DFT results

1. nickel trialuminide [No. 63]: GGA-PBE density ρ 3.91 g/cm³, formation energy with respect to competing phases 38 meV atom⁻¹, cohesive energy 4.13 eV atom⁻¹, DOS(E_F) 0.26 per eV per atom [measured: NiAl3 (Pnma): density = 4 g/cm³]
2. magnesium sulfate [No. 141]: r2SCAN meta-GGA volume per atom 10 Å^3/atom [measured: MgSO4 (Pnma): volume = 11.35 Å³/atom (diffraction)]
3. LiMnSi2O6 [C2/c], element: Li: r²SCAN+U binding energy averaged over all Li atoms in the crystal 4.04 eV atom⁻¹, average potential vs. Li metal for complete Li removal 4.04 V, volume expansion on Li insertion, relative to the empty host 5.7 %, E_hull of the fully Li-depleted phase (that phase excluded from the hull) 91 meV atom⁻¹, average deinsertion voltage V_av (100% of Li removed) 4.04 V
4. calcium tungstate [No. 216]: HSE06 hybrid DFT enthalpy of formation -2.6 eV atom⁻¹ [measured: CaWO4 (I41/a): formation enthalpy = -392.5 kcal/mol (298 K)]